Computed values

Formula & Space group & System & Functional & Result & lab value \\
\hline
scandium monoantimonide & P6$_{3}$/mmc & starting from the wurtzite structure & HISS & cell volume per atom 31.4 Å^3/atom & ScSb (Fm-3m): volume = 25.05 Å³/atom (diffraction) \\
C6H9N3S2 & P21 & at 1 GPa & HSE06+D3(BJ) & computed band gap E$_{g}$ 2.69 eV & - \\
CdHg5SSe5 & P3m1 & - & Stillinger-Weber (force field) & K$_{0}$ 53 GPa & - \\
SnZn5Se2Te4 & P3m1 & - & PET-MAD-S 1.6 (machine-learned potential) & cell volume per atom 28.6 Å^3/atom & - \\
Y5NiSe4 & I4/m & +2.4% biaxial strain in the (001) plane, other dimensions held & HISS & electronic density of states near the Fermi level (within about 0.2 eV) 0.579 states/eV per atom; E$_{strain}$ 13.49 meV per atom; ⟨σ$_{∥}$⟩ (tension positive) 3.418 GPa & - \\
Ni$_{7}$Hg & Fm$\bar{3}$m & - & PBEsol+SOC & electronic density of states near the Fermi level (within about 0.2 eV) 1.453 states/eV per atom; largest local magnetic moment (spin contribution) 0.542 μ_B; largest absolute orbital contribution to an atom's magnetic moment 0.052 μ_B & - \\
Cd$_{7}$ZnSeTe$_{7}$ & R3m & (0001) in-plane biaxial strain of -2% & Stillinger-Weber (force field) & E$_{strain}$ 7.330 meV per atom; ⟨σ$_{∥}$⟩ (tension positive) -1.844 GPa & - \\
MgPb$_{3}$TeS$_{2}$Se & P1 & P = 0.5 GPa & SCAN0 & computed smallest valence-to-conduction band gap at the same k-point 2.408 eV & - \\